Calculated properties

crystal & space group & theory & remark & formation energy [eV/atom] & measured \\
\hline
spinel cadmium chromium sulfide & - & rVV10 & - & -0.7 & - \\
demicheleite-(Cl) (bismuth sulfochloride) & - & HSE06 & it relaxed far from the starting structure & -0.7 & formation enthalpy -208 kJ/mol (give or take 0.023, at 298 K, from decomposition pressures) \\
marcasite-type ruthenium diarsenide & Pnnm & vdW-DF-cx & - & -0.4 & - \\
Ba4Ge3S9Cl2 & P63 & revPBE & - & -1.4 & - \\
1T-SnSe2 & P-3m1 & revPBE+D3 & - & -0.4 & formation enthalpy -120 kJ/mol (298 K, thermochemical tables) \\
Sc5 Si3 & P6_3/mcm & revPBE+D3 & - & -0.9 & formation enthalpy -719.1 kJ/mol (solute-solvent drop calorimetry at 1473 K) \\
9R-barium ruthenate & R-3m & B3LYP & - & -2.0 & - \\
Ni3 Sn4 & C2/m & revPBE & - & -0.2 & formation enthalpy -168 kJ/mol \\